Calculated properties

| Compound | Symmetry | System | measured | Method | Cell volume per atom [A^3/atom] |
|---|---|---|---|---|---|
| wurtzite CdS | P63mc | -1.5% uniaxial strain along [1-100] | unstrained CdS (P63mc): volume 25.12 Å³/atom (diffraction) | PET-OMAD-S (machine-learned potential) | 25 |
| cubic perovskite SrFeO3 | Pm-3m | +4.5% uniaxial strain along [001] | - | r2SCAN+rVV10 | 11 |
| Ba2AuP | R3m | - | - | PET-OMAD-S (machine-learned potential) | 35 |
| MnBeZn2O4 | I-42m | - | - | PBEsol | 10 |